DFT results

Formula & Symmetry & Case & Functional & Remark & Result & expt. \\
\hline
YCuMnGe$_{2}$ & I$\bar{4}$m2, #119 & uniaxial [110] strain of -0.75% & r2SCAN meta-GGA & - & mean transverse strain 0.210 % & - \\
MgSnSe$_{2}$ & P3m1, #156 & - & BEEF-vdW & - & formation energy -0.82 eV per atom & - \\
CdSc$_{2}$Ag & P4/mmm, #123 & - & r2SCAN meta-GGA & - & density of states within about 0.2 eV of the Fermi level 0.763 states/eV per atom; mean Fermi velocity 3.552 10⁵ m/s & - \\
lithium aluminum oxide (LiAlO$_{2}$) & I$\bar{4}$2d, #122 & keeping the LiGaO$_{2}$ lattice & DD-RSH-CAM & - & computed smallest direct gap 9.336 eV & - \\
TiAlSe & P4/nmm, #129 & - & MACE-MPA-0 (machine-learned potential) & without LO-TO splitting & highest zone-center phonon frequency 396 cm⁻¹ & - \\
In$_{6}$PAs$_{4}$Sb & P3m1, #156 & - & PET-OMAD-S (machine-learned potential) & - & volume 28.8 Å³ per atom & - \\
Cs$_{2}$AgRhH$_{6}$ & P$\bar{3}$m1, #164 & - & PET-OMAD-S (machine-learned potential) & - & formation energy -0.28 eV per atom & - \\
cubic lead scandium niobate & - & - & r2SCAN meta-GGA & without LO-TO splitting & highest zone-center phonon frequency 838 cm⁻¹ & - \\
Zr$_{3}$TaNi$_{2}$ & Fmm2, #42 & - & DFT (PBEsol) & - & density of states within about 0.2 eV of the Fermi level 0.912 states/eV per atom; shear modulus (Hill average) 37.97 GPa; Young's modulus (Hill average) 105.2 GPa; Drude plasma energy (mean over directions) 3.397 eV; resistivity times mean free path, ρλ (mean over directions) 13.79 10⁻¹⁶ Ω m²; Poisson's ratio (Hill average) 0.385 & - \\
LiNbOsGe & F$\bar{4}$3m, #216 & - & N12 & - & lowest optical phonon at the zone centre (negative if imaginary) 196.0 cm⁻¹; mean electronic relative permittivity 24.33; long-wavelength refractive index (mean over directions) 4.933; birefringence (extraordinary less ordinary index) 0.000 & - \\
V$_{6}$WSn & Pm$\bar{3}$, #200 & - & DFT-LDA & - & computed band gap 0.00 eV & - \\
Cu$_{2}$GeSSe$_{2}$ & Cmc2$_{1}$, #36 & - & DFT (PBEsol) & without LO-TO splitting & highest zone-center phonon frequency 320 cm⁻¹ & - \\
In3GaNAs3 & R3m & - & DFT (PBEsol) & - & lowest optical phonon at the zone centre (negative if imaginary) -44.91 cm⁻¹ & - \\
ordered Cs$_{0.75}$Rb$_{1.25}$S & Pm, #6 & - & PET-OMAD-S (machine-learned potential) & - & volume 36.1 Å³ per atom & - \\
SrFe$_{2}$S$_{4}$ & I4/m, #87 & - & HSE03 & - & computed band gap 2.33 eV & - \\
YAlO3 & Imma & -3% uniaxial strain along [100] & AM05 & - & mean electronic relative permittivity 4.263; long-wavelength refractive index (mean over directions) 2.065 & unstrained YAlO3 (Pnma): refractive index 1.95 (single crystal, at 370 nm, Ce-activated); unstrained YAlO3 (orthorhombic distorted perovskite (Pbnm), Pnma): electronic permittivity 3.7 (single crystal, along c, 300 K, spectroscopic ellipsometry) \\